DFT results

- Li5AuCl6 [C2/m]: HSE06@PBE calculated minimum vertical band gap 4.397 eV
- rutile MgF2 [P42/mnm], -3.6% biaxial strain in the (001) plane, other dimensions held: HSE06@PBE calculated minimum vertical band gap 9.806 eV; vs lab value: unstrained MgF2 (P42/mnm): band gap = 12.2 eV
- fluorite CdF2 [Fm-3m]: HSE calculated minimum vertical band gap 5.005 eV; vs lab value: smallest direct gap = 8.4 eV
- orthorhombic LiH2OBr [Cmcm]: GGA-PBEsol calculated minimum vertical band gap 4.514 eV
- InGaSe2, 2D sheet, +1% biaxial strain in its plane: HSE calculated minimum vertical band gap 2.452 eV
- orthorhombic Pb3ZrTi2O9 [Cmm2]: GGA-PBE calculated minimum vertical band gap 2.919 eV
- monoclinic GaAlN2 [Cm], +1% uniaxial strain along [010], other dimensions held: GGA-PBEsol calculated minimum vertical band gap 2.870 eV
- rhombohedral Pb4SSe2Te [R3m], +1% biaxial strain in the (0001) plane, other dimensions held: DFT-LDA calculated minimum vertical band gap 0.468 eV
- monoclinic RbNaH2O2 [Pm], +3% biaxial strain in the (001) plane: GW (G0W0 from PBE) calculated minimum vertical band gap 5.199 eV
- Au2BiGaO4 [P-3m1]: GGA-PBEsol calculated minimum vertical band gap 1.000 eV
- hexagonal TiSiC2 [P63mc], on the lattice of TaSiC2: GGA-PBE calculated minimum vertical band gap 0.694 eV
- Mg2Cd3O5 [I-4m2], at 12 GPa: optB86b-vdW calculated minimum vertical band gap 0.693 eV
- Sn3SSe2 [Cmmm]: TASK (remark: doubtful: the k-points may have missed a band edge, or a crossing of bands) calculated minimum vertical band gap 0.421 eV
- hexagonal WMoO4 [P-6m2]: HSEsol calculated minimum vertical band gap 2.082 eV
- cubic SnSi7 [P-43m], -1% biaxial strain in the (001) plane: PBE0 calculated minimum vertical band gap 1.467 eV
- orthorhombic Mg7SiN6 [Ibam], -0.8% biaxial strain in the (001) plane: GGA-PBE calculated minimum vertical band gap 1.774 eV